| crystal | space group | method | K_0 [GPa] | expt. |
|---|---|---|---|---|
| wurtzite ZnS | - | PBE+D3(BJ) | 76 | bulk modulus = 76 GPa (single crystal) |
| CrSi₂ | I4/mmm | PBE | 195 | CrSi2 (P6222): bulk modulus = 172 GPa (single crystal) |
| CoTi₂ | Fm3̄m | optB88-vdW | 139 | - |
| NbN | I4₁md | MACE-MPA-0+D3(BJ) (machine-learned potential) | 399 | NbN (hexagonal epsilon, P63/mmc): bulk modulus = 373 GPa (ceramic, 300 K, ultrasonic measurements) |
| GaAl₂AsSb₂ | Imm2 | PET-OMat-S (machine-learned potential) | 51 | - |
| Mn₃Ir₂Al₃ | P6̄m2 | SevenNet-0 (machine-learned potential) | 143 | - |
| Hf₄AlN₃ | P6₃/mmc | PET-MAD-S 1.6 (machine-learned potential) | 179 | - |
| Ca₅OS₄ | I4/mmm | MACE-MPA-0 (machine-learned potential) | 57 | - |